Measurements on CoCl2 (R-3m) find an optical gap of 3.35 eV (single crystal, charge-transfer absorption edge). According to HSE, CdCl2-type CoCl2 (R-3m) (on the r2SCAN+U+rVV10 structure) has a theoretical band-gap energy of 4.23 eV. Experiment gives NaNbO3 (Pbcm) a band gap of 3.45 eV (orthorhombic perovskite). According to G0W0 from r2SCAN, plus r2SCAN's shift by spin-orbit coupling, antiferroelectric orthorhombic sodium metaniobate (Pbcm) (on the r2SCAN structure) has a theoretical band-gap energy of 4.17 eV. At the HSE06, corrected for spin-orbit coupling level, orthorhombic Bi₂O₅Sr₂ (Pnma) shows a theoretical band-gap energy of 3.22 eV. According to revPBE, pyrophanite (manganese metatitanate) (R3̄) has a theoretical band-gap energy of 1.51 eV. When ErFeO3 (Pnma) is measured, the band gap is 2.1 eV (nanostructure). According to HSEsol, perovskite erbium ferrite (remark: 4f levels left out) has a theoretical band-gap energy of 3.54 eV. At the HSE06+D3 level, trigonal Cd₂Sb₂Sr (P3̄m1) shows a theoretical band-gap energy of 0.75 eV. Experimentally, CsIO3 (R3m) has a band gap of 4.2 eV (powder). According to r²SCAN, rhombohedral caesium iodate (R3m) has a theoretical band-gap energy of 3.51 eV. Experimentally, Ga4S7Sn (Pc) has a band gap of 3.1 eV. At the BLYP level, monoclinic Ga₄S₇Sn (Pc) shows a theoretical band-gap energy of 1.89 eV. At the B3LYP level, NaV2O4 (C2/c) shows a theoretical band-gap energy of 1.70 eV. In the lab, PbBr2 (Pnma) shows an optical gap of 3.93 eV (8 K, two-photon excitation spectroscopy). According to G0W0 from r2SCAN, plus r2SCAN's shift by spin-orbit coupling, cotunnite-type plumbous bromide (Pnma) (on the r2SCAN+rVV10 structure) has a theoretical band-gap energy of 4.01 eV. At the HISS level, monoclinic CuGa₃K₂Se₆ (C2/c) (on the r2SCAN+rVV10 structure) shows a theoretical band-gap energy of 2.85 eV. Experiment gives GdAlO3 (Pnma) an optical gap of 7.08 eV (host exciton energy). At the GGA-PBE level, gadolinium orthoaluminate perovskite (Pnma) shows a theoretical band-gap energy of 3.38 eV.